Computed values

| Formula | Space group | Case | Method | Remark | Result | experiment |
|---|---|---|---|---|---|---|
| CaSnN2 | R-3m | - | GGA-PBEsol | without LO-TO splitting | top optical phonon 791 cm⁻¹ | - |
| PtCuAl4 | I422 | - | RPBE | doubtful | density of states within about 0.2 eV of the Fermi level 0.397 states/eV per atom | - |
| tantalum vanadium titanium carbide Ta2VTiC2 | P3m1 | - | r²SCAN | - | energy of formation -0.7 eV per atom | - |
| hexagonal close-packed Zn | - | - | LDA | - | density of states within about 0.2 eV of the Fermi level 0.186 states/eV per atom; Drude plasma energy (mean over directions) 9.085 eV; Drude plasma energy (in the basal plane) 8.595 eV; Drude plasma energy (along c) 9.991 eV; resistivity times mean free path, ρλ (mean over directions) 9.544 10⁻¹⁶ Ω m²; resistivity times mean free path, ρλ (in the basal plane) 10.24 10⁻¹⁶ Ω m² | plasma energy 10.01 eV, plasma energy 10 eV |
| rocksalt NbC | - | pressurized to 6 GPa | RPBE | - | theoretical band gap 0.0 eV | NbC (Fm-3m) at ambient pressure: band gap 0 eV (a metal, no gap) |
| yttrium ruthenium silicide YRu2Si2 | I4/mmm | - | PET-OMAD-S (machine-learned potential) | - | volume 16 Å³ per atom | - |
| lanthanum yttrium oxide LaYO3 | P3m1 | pressurized to 1.5 GPa | GGA-PBEsol | without LO-TO splitting | top optical phonon 497 cm⁻¹ | - |
| TiSiC2 | R3m | - | GGA-PBE | - | energy of formation -0.1 eV per atom | - |
| half-Heusler TiPtGe | F-43m | - | HSE03 | - | theoretical band gap 1.5 eV | - |
| IrAl3 | P63/mmc | -4.5% biaxial strain in the (0001) plane, other dimensions held | r²SCAN | - | theoretical band gap 0.0 eV | - |
| Cu2ScGaO4 | R-3m | 1 + 1 superlattice | GGA-PBEsol | - | bulk modulus 156 GPa | - |
| face-centered cubic Au | - | pressurized to 8 GPa | r²SCAN | - | density of states within about 0.2 eV of the Fermi level 0.262 states/eV per atom; mean Fermi velocity 14.43 10⁵ m/s; Drude plasma energy (mean over directions) 9.351 eV; resistivity times mean free path, ρλ (mean over directions) 8.255 10⁻¹⁶ Ω m² | Au (Fm-3m) at ambient pressure: plasma energy 9.06 eV (Drude fit to measured dielectric function) |
| zinc-blende GaAs | F-43m | -1% biaxial strain in the (001) plane | Tersoff (force field) | - | energy relative to the unstrained cell 1.944 meV/atom; mean in-plane stress, positive in tension -1.399 GPa | - |
| CuAu-ordered Ga0.5Al0.5As | - | under biaxial strain of +2.4% in the (110) plane, other dimensions fixed | PET-MAD-S 1.6 (machine-learned potential) | - | energy relative to the unstrained cell 11.94 meV/atom; mean in-plane stress, positive in tension 3.357 GPa | - |
| CsCl-type TaMo | - | keeping the WMo lattice | PET-OMAD-S (machine-learned potential) | - | bulk modulus 267 GPa | - |
| Ag | Fm-3m | +1.5% shear strain between [001] and [110] | GGA-PBEsol | - | resistivity at 300 K 2 μΩ cm | unstrained Ag (Fm-3m): resistivity 1.6 μΩ cm (bulk) |
| wurtzite AlN | P63mc | - | r2SCAN+D3(BJ) | - | volume 10 Å³ per atom | volume 10.43 Å³/atom (diffraction) |
| Sn2TeSe | P4/mmm | - | PET-OMAD-S (machine-learned potential) | doubtful: the cell and its end members may not have kept one structure | energy of mixing from SnTe and SnSe in the Fm-3m structure 34.12 meV/atom | - |
| MgAl2O4 spinel | Fd-3m | -4.5% biaxial strain in the (001) plane | PET-OMAD-S+D3(BJ) (machine-learned potential) | - | energy relative to the unstrained cell 32.26 meV/atom; mean in-plane stress, positive in tension -12.59 GPa | - |
| zinc telluride ZnTe | F-43m | (001) plane strained biaxially by -0.8% | SevenNet-l3i5 (machine-learned potential) | - | energy relative to the unstrained cell 0.598 meV/atom; mean in-plane stress, positive in tension -0.404 GPa | - |
| Ti3HfCN3 | P4mm | - | GGA-PBEsol | - | density of states within about 0.2 eV of the Fermi level 0.347 states/eV per atom; shear modulus (Hill average) 190.5 GPa; Young's modulus (Hill average) 464.3 GPa; elastic constant C11 530.0 GPa; elastic constant C12 188.7 GPa; elastic constant C13 116.6 GPa | - |
| lanthanum silver antimonide LaAgSb2 | P4/nmm | - | revTPSS | doubtful: the k-mesh, or the interpolation on it, may be too coarse | density of states within about 0.2 eV of the Fermi level 0.251 states/eV per atom | - |
| cubic Rb2S | - | (110) plane strained biaxially by -1.2% | PET-OMat-S (machine-learned potential) | - | energy relative to the unstrained cell 0.903 meV/atom; mean in-plane stress, positive in tension -0.320 GPa | - |
| In2BPSb2 | I-4m2 | - | GGA-PBE | - | energy of formation 0.2 eV per atom | - |